Calculated properties

## RuCoNiSi6 in Imm2
DFT-PBE results
mean atomic volume: 13.7 Å3/atom

## rutile TiO2 in P42/mnm, (110) surface, 6.5 Å film
r²SCAN+rVV10 results
E_surf: 0.72 J/m^2
experiment: TiO2 (rutile, P42/mnm): mean surface energy 2.2 J/m² (calorimetry)

## trigonal iron thiogallate, 2D sheet, 2 layers
rev-vdW-DF2 results
average nearest-neighbor distance: 2.288 angstrom
distance between the outermost atomic planes: 21.35 angstrom
mean interlayer spacing ⟨d⟩: 12.25 angstrom

## ordered W0.5Mo0.5Se0.5Te1.5 in C2/m, 2D sheet, 1 layer
DFT-PBEsol results
remark: doubtful
ionization potential (IP): 5.05 eV

## ordered Mg0.5Zn0.5Se, (11-20)-oriented slab, about 10 Å thick, with Te for the outermost Se
DFT-PBEsol results
ionization potential (IP): 5.75 eV

## LaSi2TaO8 in I-4m2
MACE-MPA-0 (machine-learned potential) results
elastic constant C44: 54.83 GPa

## (0001) hcp lutetium surface, 16.4 Å film
DFT-PBE results
E_vac − E_F: 3.37 eV
experiment: Lu (P63/mmc): work function 3.3 eV (experimental value quoted from Michaelson's 1977 compilation)

## ordered AlAs0.25P0.75 in P-43m
LAK results
empirical-model Hv: 8.168 GPa
polycrystalline longitudinal sound velocity: 7.692 km s⁻¹
v_t (polycrystal): 4.499 km s⁻¹
elastic-constant Debye temperature T_D: 534.8 K

## Cu2Mg3As2Te in P4/mmm, neutral point defect V_Mg (6-fold site), 32-atom cell
DFT-PBEsol results
mean outward displacement of first-shell atoms from the defect site: 0.006 angstrom
largest atomic shift in the host crystal: 0.142 angstrom

## NbSTe in R3m
rSCAN results
remark: doubtful: it includes the strain energy of another functional's geometry
enthalpy of formation: -0.85 eV atom⁻¹

## SiGeC2 in Cm
DFT-PBEsol results
enthalpy of formation: 0.04 eV atom⁻¹

## ZrCr2N3 in Fmmm, neutral N vacancy (next to 5 Cr and 1 Zr), 24-atom cell, from the pure elements
DFT-PBEsol results
defect formation enthalpy ΔH_f: 1.55 eV

## ordered GaP0.5Sb0.5 in R3m, neutral point defect P_Ga (next to 1 P and 3 Sb), 28-atom cell, from the pure elements
MACE-MPA-0 (machine-learned potential) results
defect formation enthalpy ΔH_f: 1.16 eV

## ordered ZnTe0.25Se0.75 in R3m
DFT-PBEsol results
cell length a: 4.063 angstrom
lattice parameter c: 39.78 angstrom

## InAgMg6 in P4/mmm, point defect Mn_Mg (next to 4 In and 8 Mg), 1 in 24
DFT-PBE results
density of electronic states g(E) within roughly 0.4 eV on either side of the Fermi level: 0.441 states/eV per atom
degree of spin polarisation around E_F: -7.03 %
total spin magnetic moment of the cell: 3.736 μ_B
largest local spin magnetic moment μ_spin: 3.786 μ_B

## Al4TaTi in Imma
DFT-PBEsol results
cell length a: 3.931 angstrom
unit-cell parameter b: 3.933 angstrom
lattice parameter c: 24.36 angstrom

## HfMoS3Te in P3m1, neutral Te vacancy, 24-atom cell
rev-vdW-DF2 results
remark: doubtful
density of electronic states g(E) within roughly 0.4 eV on either side of the Fermi level: 0.408 states/eV per atom

## (110) AuNiMn2 surface in P4/mmm, 8.3 Å film
DFT-PBE results
density of electronic states g(E) within roughly 0.2 eV on either side of the Fermi level: 0.536 states/eV per atom
largest local spin magnetic moment μ_spin: 3.933 μ_B

## Ba in Im-3m, Cs substituting for Ba, 1 in 32
DFT-r2SCAN results
density of electronic states g(E) within roughly 0.4 eV on either side of the Fermi level: 1.339 states/eV per atom

## (11-20) ordered Mg0.5Cd0.5S surface in P3m1, 8.1 Å film
HSE06@PBE results
computed E_g^dir: 3.458 eV

## (001) monoclinic hafnia surface, 5.3 Å film
HSE06+D3(BJ) results
conduction band minimum below the vacuum level: 2.24 eV
experiment: HfO2 (phase not stated): electron affinity 2.5 eV

## (10-10) niobium monocarbide surface in P63/mmc, 10.7 Å film
DFT-PBE results
remark: doubtful: it includes the strain energy of another functional's geometry
E_surf: 2.51 J/m^2
experiment: NbC (Fm-3m): mean surface energy 2.35 J/m²

## (11-20) AlGaInP3 surface in P3m1, 5.9 Å film
DFT-PBE results
conduction band minimum below the vacuum level: 4.80 eV

## ScIn3C3 in P-6m2, (11-20) surface, 5.7 Å film
DFT-r2SCAN results
conduction band minimum below the vacuum level: 4.43 eV